Calculated properties

Calculations on In2GaAs3 [Imm2, no. 44] (biaxial ε∥ = +2%, (001) plane) with mBJ yield a calculated minimum direct band gap of 0.330 eV. Calculations on Au2Ga2SbBi3 [Pm, no. 6] with optB88-vdW yield a calculated band gap of 0.00 eV. Calculations on MnNiF4 [Cmmm] with PW91+U yield a maximum spin magnetic moment on a single atom of 4.441 Bohr magnetons. With DFT-r2SCAN, we obtain for La3Co5HfO14 [P1] a maximum spin magnetic moment on a single atom of 2.940 Bohr magnetons. Calculations on RbSrLaTeO6 [F-43m, no. 216] with HSE06@PBE yield a calculated minimum direct band gap of 4.949 eV. Calculations on beta-GaN with DFT-PBE yield a Voigt–Reuss–Hill shear modulus of 102.5 GPa, a Hill-averaged Young's modulus of 256.4 GPa, an energy relative to wurtzite of 5.25 meV per atom, a Hill-averaged Poisson ratio of 0.251 and a theoretical Vickers hardness (Hv, empirical model) of 15.47 GPa. In experiments on it, the Knoop hardness is 1830 kgf/mm² (zincblende). In experiments on GaN (F-43m), the Young's modulus is 293 GPa (film, Berkovich nanoindentation). In experiments on GaN (P63mc), the shear modulus is 118 GPa. In experiments on GaN (wurtzite, P63mc), the Poisson's ratio is 0.23. With GW (G₀W₀@PBE), we obtain for A-type Y2O3 [P-3m1] a calculated minimum direct band gap of 5.705 eV. Measurements on Y2O3 (Ia-3) find a band gap of 5.8 eV. Calculations on NiAuSn8 [C222] (+2% biaxial strain in the (001) plane) with DFT-PBEsol (remark: doubtful) yield an energy difference ΔE with respect to the unstrained lattice of 7.283 meV per atom. Calculations on CdCu3O4 [Pm, no. 6] with DFT-PBEsol yield a unit cell dimension a of 5.179 angstrom, a unit-cell parameter b of 3.305 angstrom, a cell length c of 5.563 angstrom, a theoretical density of 6.460 g/cm3, a ⟨dNN⟩ of 1.936 angstrom and a β (conventional cell) of 97.74 degrees. Calculations on SrAl4 [I4/mmm, no. 139] with DFT-PBE yield a c-axis resistivity–mean free path product of 58.40 10⁻¹⁶ Ω m². With GLLB-SC, we obtain for Sn5ZnO6 [Pmm2] (+1% uniaxial strain along [010]) a mh* (harmonic average over directions) of 0.859 m_e. With DFT-PBEsol, we obtain for HfO2 [P42/nmc] (-1.2% uniaxial strain along [001]) an energy difference ΔE with respect to the unstrained lattice of 1.790 meV per atom and a uniaxial stress (tension positive) of -4.116 GPa. Calculations on ordered In0.5Ga0.5As [P3m1, no. 156] (ε_biax = +3% in the (11-20) plane, all other strains zero) with GFN1-xTB (tight binding) yield an energy difference ΔE with respect to the unstrained lattice of 18.33 meV per atom and a direction-averaged in-plane stress σip (positive for tension) of 3.620 GPa. With LDA (VWN), we obtain for PtOTe [P3m1, no. 156] (remark: doubtful) a DOS within ~0.2 eV of EF of 0.116 states/eV per atom. With DFT-PBE, we obtain for MgGePBi [R3m, no. 160] (uniaxial strain ∥ [1-100]: +0.8%) (remark: doubtful) a DOS within ~0.2 eV of EF of 0.375 states/eV per atom. Calculations on In3As2Sb [Cm, no. 8] with PBEsol+D3(BJ) (remark: doubtful: it includes the strain energy of another functional's geometry) yield a ΔHf of -0.06 eV atom⁻¹.